Simulation summary

(001) cubic elemental tantalum surface in Pm-3n, cubic, 5.9 Å film by DFT (PBEsol) → surface energy 3.0 J/m^2 [lab value: Ta (Im-3m): mean surface energy = 2.5 J/m² (at the melting point)]
alpha-Ga2O3 in R-3c, (0001) surface, 4.5 Å film by PBE+D3(BJ) → CBM depth below vacuum 4.1 eV [lab value: Ga2O3 (β): electron affinity = 4 eV (bulk)]
FeAsCl in Pmn21, (010) surface, 11.4 Å film by DFT (PBE) (remark: doubtful) → VBM depth below vacuum 4.8 eV
orthorhombic GeSi5 in Imm2, orthorhombic by HSEsol → calculated direct gap E_g,dir 1.596 eV
AgCuIn4 in I422 by r2SCAN meta-GGA → density of states within about 0.4 eV of the Fermi energy 0.383 states/eV per atom
monoclinic GeSi2N4 in Pm, monoclinic, neutral Ge antisite on the Si site (Ge_{Si}) (site 1 of 4), 28-atom cell by DFT (PBE) → average outward relaxation of the first-neighbor shell around the defect 0.079 Å, largest displacement of a host atom 0.083 Å
rhombohedral NbSTe in R3m, rhombohedral, two-dimensional crystal, 1 layer by rSCAN (remark: doubtful) → work function φ 5.1 eV
TiNbSi4 in F222 by DFT (PBE) → cell parameter a 4.823 Å, b lattice parameter 8.343 Å, lattice parameter c 8.621 Å
monoclinic Ta3NbS8 in C2/m, monoclinic by rev-vdW-DF2 → density of states within about 0.4 eV of the Fermi energy 0.464 states/eV per atom
NbWSe2Te2 in P-6m2, Br substituting for Se, 1 in 8 by PBE+D3(BJ) → cell parameter a 3.413 Å, lattice parameter c 13.40 Å, average bond length at the dopant site (3 nearest neighbors) 2.628 Å, relative change in volume per atom 0.003 %
(11-20) wurtzite zinc monosulfide surface in P63mc, hexagonal, 3.8 Å film by DFT (PBE) → calculated bandgap 3.2 eV [lab value: bulk ZnS (2H, P63mc): band gap = 3.91 eV (2 K, gap at Gamma)]
hexagonal WCu5 in P6322, hexagonal by PET-OMat-S (machine-learned potential) → incompressibility 164 GPa
orthorhombic WSiGe in Pmmn, orthorhombic, Zr replacing W (Zr_{W}) (next to 4 Ge and 6 Si), 12.5% Zr by DFT (PBEsol) → density of states within about 0.4 eV of the Fermi energy 0.252 states/eV per atom
(110) chalcopyrite zinc tin diphosphide surface, 6.0 Å film by PBEsol+D3 → VBM depth below vacuum 5.2 eV [lab value: ZnSnP2 (I-42d): ionisation energy = 5.2 eV]
rhombohedral MgZnO2 in R-3m, rhombohedral by HSE06@PBE → calculated largest spacing between adjacent energy levels near the Fermi level 4.199 eV, calculated HOMO-LUMO energy gap ΔE_HL 4.199 eV [lab value: Mg0.5Zn0.5O (alloy): band gap = 4.5 eV (film, metastable solid solution)]
wurtzite AlN in P63mc, neutral Al interstitial, under +1% of biaxial strain in the (0001) plane, 36-atom cell, Al-rich by DFT (PBEsol) → defect formation enthalpy ΔH_f 9.6 eV
carbon, B on a lattice site (B_{C}) in a sheet, 3.12% B by HSE03 (remark: doubtful: differences from other cells or methods may come from unequal k-meshes, smearings or other settings) → net spin magnetisation per cell 0.500 Bohr magnetons, max. atomic spin moment m_s 0.030 Bohr magnetons
rhombohedral Li4TaNb3O12 in R3, rhombohedral by MACE-MPA-0+D3(BJ) (machine-learned potential) → incompressibility 112 GPa
monoclinic SnGe3O8 in C2, monoclinic by r2SCAN meta-GGA → calculated bandgap 3.5 eV
tetragonal SrCaTi2O6 in I-42m, tetragonal by DFT (PBEsol) → volume 11 Å^3/atom
CuPt-ordered InGaP2 in R3m, (11-20) surface, 10.0 Å film by MACE-MPA-0 (machine-learned potential) → surface energy 0.6 J/m^2
Au2PbP2 in Cmcm, neutral Au-on-Pb antisite, 30-atom cell by PBE+D3(BJ) → density of states within about 0.4 eV of the Fermi energy 0.301 states/eV per atom
In2Bi in P63/mmc, neutral Bi vacancy, 36-atom cell, In-rich by PET-MAD-S 1.6 (machine-learned potential) → defect formation enthalpy ΔH_f 0.7 eV
hexagonal tin monocarbide in P63mc, hexagonal by r2SCAN meta-GGA → cell parameter a 3.569 Å, lattice parameter c 11.67 Å
Sn2S3Te in Ima2, Cl substituting for S (site 2 of 2), 16.7% Cl by TPSS → calculated HOMO-LUMO energy gap ΔE_HL 0.000 eV
2H-carborundum in P63mc, hexagonal, Al replacing Si (Al_{Si}), 1 in 18 by DFT (PBE) (remark: doubtful) → net spin magnetisation per cell 0.000 Bohr magnetons, max. atomic spin moment m_s 0.000 Bohr magnetons
(001) orthorhombic indium monoiodide surface in Cmcm, orthorhombic, 9.3 Å film by DFT-LDA (remark: doubtful: it includes the strain energy of another functional's geometry) → surface energy 0.2 J/m^2
trigonal HfMoCN in P3, trigonal, Ru replacing Mo (Ru_{Mo}) (6-fold site), 1 in 9 by RPBE (remark: doubtful: it includes the strain energy of another functional's geometry) → substitution energy 1.9 eV
(100) monoclinic WMoSi4 surface in C2/m, monoclinic, 7.8 Å film by DFT (PBE) → work function φ 4.5 eV
BaSr2Ti3O9 in P-3m1, Ru substituting for Ti (site 2 of 2), 1 in 6 by r²SCAN+rVV10 (remark: doubtful) → substitution energy 6.9 eV
(010) orthorhombic CoPtSi2 surface in Pmc21, orthorhombic, 11.8 Å film by DFT (PBEsol) → density of states within about 0.2 eV of the Fermi energy 0.308 states/eV per atom
monoclinic BiSbSeTe2 in Cm, monoclinic, neutral Sb antisite on the Se site (Sb_{Se}) (6-fold site), 30-atom cell, from the pure elements by LAK (remark: doubtful: it includes the strain energy of another functional's geometry) → defect formation enthalpy ΔH_f 1.4 eV